{"compound": "AgBa2B2Se6", "space_group": "C2/m", "method": "r2SCAN", "electronic DOS in a window of about ±0.4 eV centered on the Fermi energy [states/eV per atom]": 0.190}
{"compound": "TiZrAs2Se2", "space_group": "C2/c", "method": "PBEsol", "calculated bandgap energy [eV]": 0.00}
{"compound": "NaMnAs", "space_group": "P4/nmm", "method": "rev-vdW-DF2", "remark": "not the ground state", "electronic DOS in a window of about ±0.2 eV centered on the Fermi energy [states/eV per atom]": 0.607, "spin polarisation near the Fermi level [%]": 2.92, "largest on-site spin moment [μ_B]": 1.744, "measured": "ordered moment 4.01 μB (for Mn, at 14 K, by neutron diffraction)"}
{"compound": "NbSeSH", "space_group": "R3m", "system": "-4.5% uniaxial strain along [11-20], other dimensions held", "method": "PET-OMat-S+D3(BJ) (machine-learned potential)", "elastic strain energy [meV/atom]": 25.18, "uniaxial stress σ (positive in tension) [GPa]": -12.08}
{"compound": "Co2FeTi2", "space_group": "Immm", "method": "PBEsol", "maximum first-shell bond length around iron [Å]": 2.296}
{"compound": "SnW3", "space_group": "Pm-3n", "method": "PBEsol", "bulk elastic modulus [GPa]": 261}
{"compound": "lanthanum phosphide (LaP)", "space_group": "Pm-3m", "method": "PBEsol", "electronic DOS in a window of about ±0.2 eV centered on the Fermi energy [states/eV per atom]": 0.455, "average Fermi velocity [10⁵ m/s]": 3.701}
{"compound": "Ni3Ti3Si2Ge", "space_group": "P-6", "method": "r2SCAN", "theoretical density [g/cm3]": 6.266, "average nearest-neighbor distance [Å]": 2.419, "a [Å]": 6.121, "c-axis length [Å]": 3.663, "average distance from the Ni site to its 4 nearest neighbors [Å]": 2.363}
{"compound": "CuTlSe", "space_group": "P6_3/mmc", "method": "BEEF-vdW", "V/N [A^3/atom]": 25.6}
{"compound": "Al2Mg2S3Te2", "space_group": "P-3m1", "method": "rSCAN", "remark": "doubtful: it includes the strain energy of another functional's geometry", "heat of formation [eV atom⁻¹]": -1.18}
{"compound": "GaIn2SbN4", "space_group": "Amm2", "method": "r2SCAN", "theoretical density [g/cm3]": 6.720, "average nearest-neighbor distance [Å]": 2.054, "a [Å]": 3.364, "unit cell dimension b [Å]": 7.568, "c-axis length [Å]": 9.263, "average distance from the Sb site to its 4 nearest neighbors [Å]": 2.227}
{"compound": "KVCl6", "space_group": "F-43m", "system": "+2% uniaxial strain along [111]", "method": "r2SCAN", "V/N [A^3/atom]": 28.5}
{"compound": "xenon (Xe)", "space_group": "Fm-3m", "method": "r²SCAN+D3(BJ)", "orientationally averaged effective hole mass (harmonic average) [mₑ]": 1.514}
{"compound": "Co7Al", "space_group": "Fm-3m", "system": "+0.8% biaxial strain in the (001) plane", "method": "PBEsol", "magnetization M [μ_B/atom]": 1.22}
{"compound": "NbZrN2", "space_group": "P-6m2", "method": "LDA", "remark": "doubtful: it includes the strain energy of another functional's geometry", "heat of formation [eV atom⁻¹]": -2.03}
{"compound": "Ga4SbAs3", "space_group": "P63mc", "method": "LAK", "calculated minimum direct energy gap [eV]": 0.544, "measured": "GaAs0.75Sb0.25 (alloy, F-43m): band gap 1.08 eV (film, 300 K, photoemission)"}